Simulation summary

We ran DFT-PBEsol on Bi3O4Se2Y [Amm2] (-1% biaxial strain in the (001) plane) (remark: without LO-TO splitting) and found that its highest Γ-point phonon frequency is 530 1/cm. When CGe2Pb2Sn [I-4m2] is calculated with DFT-PBEsol (remark: without LO-TO splitting), the highest Γ-point phonon frequency is 406 1/cm. When Cd3MgO4 [P-43m] is calculated with DFT-PBEsol (remark: without LO-TO splitting), the highest Γ-point phonon frequency is 490 1/cm. When GaGdIr3Y [R3m] (at 8 GPa) is calculated with DFT-PBEsol (remark: without LO-TO splitting), the highest Γ-point phonon frequency is 305 1/cm. When AlN [Fm-3m] is calculated with DFT-PBEsol (remark: without LO-TO splitting), the highest Γ-point phonon frequency is 464 1/cm. In the lab, AlN (F-43m) shows a highest zone-centre phonon of 646 cm⁻¹ (film, infrared spectroscopic ellipsometry). When BaCdPt4 [F-43m] (-2% biaxial strain in the (001) plane) is calculated with DFT (r2SCAN) (remark: without LO-TO splitting), the highest Γ-point phonon frequency is 207 1/cm. When InBiS3 [Cmc21] is calculated with HSE06+D3(BJ) (remark: without LO-TO splitting), the highest Γ-point phonon frequency is 311 1/cm. When L12 Rh3Ta (+2.4% uniaxial strain along [001]) is calculated with DFT-PBEsol (remark: without LO-TO splitting), the highest Γ-point phonon frequency is 226 1/cm. We ran hybrid DFT (HSE06) on Cu3S4Sb [P-43m] (remark: without LO-TO splitting) and found that its highest Γ-point phonon frequency is 335 1/cm. Experimentally, Cu3S4Sb (I-42m) has a highest zone-centre phonon of 340 cm⁻¹ (nanostructure, micro-Raman). When ZrHf2CuN [P4/mmm] is calculated with DFT-PBEsol (remark: without LO-TO splitting), the highest Γ-point phonon frequency is 633 1/cm. We ran hybrid DFT (HSE06) on Cu3Sn [P63/mmc] (+2% biaxial strain in the (0001) plane) (remark: without LO-TO splitting) and found that its highest Γ-point phonon frequency is 203 1/cm. When Co3InMg2 [Cmmm] (on the lattice of Mg2Rh3In) is calculated with DFT (r2SCAN) (remark: doubtful: the run may have ended in a false, metastable or unconverged electronic or spin state; without LO-TO splitting), the highest Γ-point phonon frequency is 284 1/cm. We ran HSE12s on Cd5SSe5Zn [R3] (-0.5% biaxial strain in the (0001) plane) (remark: without LO-TO splitting) and found that its highest Γ-point phonon frequency is 274 1/cm. When Si3Sn [P-3m1] (on the lattice of GeSi3) is calculated with PET-OMAD-S (machine-learned potential) (remark: without LO-TO splitting), the highest Γ-point phonon frequency is 526 1/cm. When Al2Na2OSe3 [C2] is calculated with r2SCAN+D4 (remark: without LO-TO splitting), the highest Γ-point phonon frequency is 789 1/cm. When AgNiSn [I4/mmm] is calculated with MACE-MPA-0 (machine-learned potential) (remark: without LO-TO splitting), the highest Γ-point phonon frequency is 174 1/cm. When SbSc2Te [R-3m] is calculated with DFT-PBEsol (remark: without LO-TO splitting), the highest Γ-point phonon frequency is 224 1/cm. When MgPt2Al [I4/mmm] is calculated with hybrid DFT (HSE06) (remark: without LO-TO splitting), the highest Γ-point phonon frequency is 351 1/cm. We ran hybrid DFT (HSE06) on Li3S3Sc2Te3Y [P31m] (+1.6% biaxial strain in the (10-10) plane) (remark: without LO-TO splitting) and found that its highest Γ-point phonon frequency is 357 1/cm. When As2CaMn2 [P-3m1] (+3% biaxial strain in the (0001) plane, other dimensions held) is calculated with hybrid DFT (HSE06) (remark: not the ground state; without LO-TO splitting), the highest Γ-point phonon frequency is 207 1/cm. We ran hybrid DFT (HSE06) on Ba4Hf3O10 [I4/mmm] (remark: without LO-TO splitting) and found that its highest Γ-point phonon frequency is 714 1/cm. When AuLaO2 [R-3m] (on the lattice of AgLaO2) is calculated with hybrid DFT (HSE06) (remark: without LO-TO splitting), the highest Γ-point phonon frequency is 611 1/cm. When Ba2LuPO6 [Fm-3m] (+1.6% biaxial strain in the (001) plane) is calculated with HISS+SOC (remark: without LO-TO splitting), the highest Γ-point phonon frequency is 796 1/cm. When Ba2CuLiSb2 [P-6m2] is calculated with PET-MAD-S 1.6+D3(BJ) (machine-learned potential) (remark: without LO-TO splitting), the highest Γ-point phonon frequency is 375 1/cm. When CsLaO2 [P63/mmc] is calculated with DFT-PBEsol (remark: without LO-TO splitting), the highest Γ-point phonon frequency is 422 1/cm. When B3GaP4 [P3m1] is calculated with GFN1-xTB (tight binding) (remark: without LO-TO splitting), the highest Γ-point phonon frequency is 729 1/cm. When HfNNb2 [P4/nmm] is calculated with MACE-MPA-0 (machine-learned potential) (remark: without LO-TO splitting), the highest Γ-point phonon frequency is 541 1/cm. When β-Ga2O3 (-1.6% uniaxial strain along [100]) is calculated with DFT-PBEsol (remark: without LO-TO splitting), the highest Γ-point phonon frequency is 734 1/cm. Measurements on unstrained Ga2O3 (monoclinic beta, C2/m) find a highest zone-centre phonon of 766.7 cm⁻¹ (single crystal, 300 K, Raman scattering). When CaAlAsO [P63mc] is calculated with DFT (r2SCAN) (remark: without LO-TO splitting), the highest Γ-point phonon frequency is 800 1/cm. We ran DFT (r2SCAN) on GaAl2NP2 [Imm2] (at 1.5 GPa) (remark: without LO-TO splitting) and found that its highest Γ-point phonon frequency is 719 1/cm. When CaN4Sn2Sr [P4mm] is calculated with r2SCAN+D3(BJ)-ATM (remark: without LO-TO splitting), the highest Γ-point phonon frequency is 715 1/cm. We ran PET-OMat-S (machine-learned potential) on RbScTe2 [R-3m] (remark: without LO-TO splitting) and found that its highest Γ-point phonon frequency is 224 1/cm.